DFT results

crystal  symmetry  case  theory  V/N [Å^3/atom]  measured
HgS2TeZn2  Imm2, orthorhombic  -  Stillinger-Weber (force field)  24  -
Ba2WO5  Pnma  +1% biaxial strain in the (001) plane  HSE06 hybrid DFT  16  -
C4F12O5Sb2  C2/c, monoclinic  3 GPa  r2SCAN+D4  12  C4F12O5Sb2 (C2/c) at ambient pressure: volume = 14.76 Å³/atom (diffraction)
Hf2S4Se6Sn3  P3m1, trigonal  +1.5% isotropic strain within the (0001) plane  PET-OMat-S+D3(BJ) (machine-learned potential)  24  -
Ag2Al3Y2  C2/m, monoclinic  -  r2SCAN meta-GGA  20  -
La2NiSb  Pnma, orthorhombic  under uniaxial strain of -2% in the [001] direction  HSE06 hybrid DFT  27  -
Al2As3B3Sb2  Imm2, orthorhombic  under uniaxial strain of +1% in the [010] direction  PET-OMat-S (machine-learned potential)  20  -
Mg2Ti2Ir2InAl  P-4m2  -  DFT (PBEsol)  16  -
AlCoGaY  Cmc21, orthorhombic  -  PET-OMat-S (machine-learned potential)  18  -
C2H6Br5SeTa  Cmc21  at 2 GPa  rVV10  18  -
BaSrCaFeO6  I-4m2  -  PET-OMat-S (machine-learned potential)  14  -
Br4Cl2Na2Se  I4/m, tetragonal  -  r2SCAN0  28  -
Hf4Ru3Zn  P4/mmm, tetragonal  6 GPa  HSE06 hybrid DFT  17  -
C3NbTi5  P31m, trigonal  -  SCAN+rVV10  13  -
LaN2Zr  R-3m, rhombohedral  -  DFT (PBEsol)  14  -
CuPt-ordered GaP0.5As0.5  -  1 GPa  r2SCAN meta-GGA  21  -